monoclinic RhSiSb [C2/m] by r2SCAN+rVV10 → enthalpy of formation -0.48 eV atom⁻¹
triclinic Cs₈CrO₅(N₃)₃F [P1] by HSE06 hybrid DFT → calculated band gap 2.02 eV
monoclinic Zr₅O₃ [C2/m] by r2SCAN meta-GGA → net spin moment 0.00 μ_B/atom
GeW2O7 [C2] by r2SCAN+U+rVV10 → mean atomic volume 12.5 Å3/atom
tetragonal NiCuAu₂ [P4/mmm] by r2SCAN meta-GGA → net spin moment 0.00 μ_B/atom
orthorhombic Fe₂SiO₄ [Fddd] by r2SCAN meta-GGA → crystallographic density Dx 4.48 g cm⁻³, decomposition energy ΔEd (compound minus competing phases) 160 meV per atom, cohesion energy 5.58 eV atom⁻¹; vs experiment: Fe2SiO4 (olivine, Pnma): density = 4.4 g/cm³
CuInO [P4/nmm] by r2SCAN meta-GGA → mean atomic volume 13.1 Å3/atom
Ni2GaAlS5 [Cm] by r2SCAN+rVV10 → maximum on-site magnetic moment 1.39 μB, saturation magnetic polarisation Js 0.00 T
orthorhombic KNaPdTe₂ [Cmc2₁] by r2SCAN+rVV10 → shear modulus G 12.6 GPa, Young's modulus of elasticity 32.8 GPa
monoclinic B₃N₃I₂ [Pc] by diffusion Monte Carlo on cohesion (with LDA's fixed nodes, against r2SCAN+rVV10) → diffusion Monte Carlo correction to the cohesive energy -0.06 eV atom⁻¹
tetragonal RbPbCl₃ [P4/nmm] by r2SCAN+rVV10 → mean atomic volume 29.0 Å3/atom
(100)-oriented orthorhombic LuCuO₃ surface [Cmc2₁] by r2SCAN+U → surface energy per unit area 1.03 J m⁻²
tetragonal Tb₂FeGa₈ [P4/mmm] by r2SCAN meta-GGA (remark: 4f moments left out) → net spin moment 0.00 μ_B/atom
orthorhombic FeVO₃ [Pna2₁] by HSE06 hybrid DFT → calculated direct gap Eg^dir 1.92 eV
NbFe4Ru2Al5 [P2/m], double counting: fixed, bands: pbesol, kelvin: 600 by PBEsol+DMFT at 600 K with a fixed double counting → percentage of magnetic-ion-derived states at the poorer edge of the DMFT gap Eg, reported as 0 if Eg is zero or set by a wide band 0.00 %
(101)-oriented orthorhombic Na₄CdO₃ surface [Imm2] by r2SCAN+rVV10 → surface energy per unit area 0.60 J m⁻²
monoclinic Cu₇O₃ [C2/c] by r2SCAN meta-GGA → crystallographic density Dx 7.47 g cm⁻³, decomposition energy ΔEd (compound minus competing phases) 42 meV per atom, cohesion energy 4.00 eV atom⁻¹, D(EF) 0.19 per eV per atom
monoclinic MnNS [C2/m] by r2SCAN+rVV10 → mean atomic volume 21.9 Å3/atom
FeGa3O6 [P-6m2] by HSE06 hybrid DFT → calculated direct gap Eg^dir 3.25 eV; vs experiment: Ga1.5Fe0.5O3 (alloy, C2/m): smallest direct gap = 3.68 eV (film, doped, optical transmission)
orthorhombic MnGeO₄ [Pmma] by r2SCAN meta-GGA → crystallographic density Dx 5.73 g cm⁻³, decomposition energy ΔEd (compound minus competing phases) 2 meV per atom, cohesion energy 4.99 eV atom⁻¹
monoclinic Sn₂SiTe₆ [Cm] by r2SCAN+rVV10 → crystallographic density Dx 5.95 g cm⁻³, decomposition energy ΔEd (compound minus competing phases) 16 meV per atom, cohesion energy 3.13 eV atom⁻¹, D(EF) 0.34 per eV per atom
hexagonal Cu₃SF [P6̄2c] by r2SCAN+rVV10 → net spin moment 0.00 μ_B/atom
trigonal Cd₂Sc₂O₅ [P3̄] by r2SCAN meta-GGA → enthalpy of formation -2.61 eV atom⁻¹
InGaSnO5 [P2/m] by r2SCAN meta-GGA → calculated band gap 2.21 eV
monoclinic BaGe₂O₄ [P2₁/c] by r2SCAN meta-GGA → calculated band gap 3.66 eV
tetragonal TlFeTe₂ [I4̄2d] by r2SCAN+rVV10 → enthalpy of formation -0.10 eV atom⁻¹
monoclinic NaCaOsSiO₆ [P2₁] by HSE06 hybrid DFT → net spin moment 0.00 μ_B/atom
monoclinic NiRhSe₄ [P2₁/c] by r2SCAN meta-GGA → net spin moment 0.00 μ_B/atom
V9Cr3Cu3Ga4SiC4 [R3] by r2SCAN meta-GGA → mean atomic volume 11.5 Å3/atom
orthorhombic Sm₂CrN₃ [Immm] by r2SCAN meta-GGA (remark: 4f moments left out) → net spin moment 0.00 μ_B/atom
triclinic Be₂B₆O₁₁ [P1̄] by r2SCAN meta-GGA → enthalpy of formation -2.63 eV atom⁻¹
tetragonal Ni₄Pd [I4/m], u: 6.6, j: 0.88, double counting: fixed, bands: pbesol, kelvin: 600 by PBEsol+DMFT at 600 K with U = 6.6 eV, J = 0.88 eV and a fixed double counting, paramagnetic → paramagnetic DMFT band gap 0.0 eV, DMFT mass enhancement 1.93, electronic specific heat coefficient γ per formula unit from dynamical mean-field theory 89.6 mJ/(mol K²), maximum persistent local magnetic moment along one axis in the paramagnetic state (DMFT) 0.34 μB, largest equal-time local moment along one axis in DMFT 1.04 μB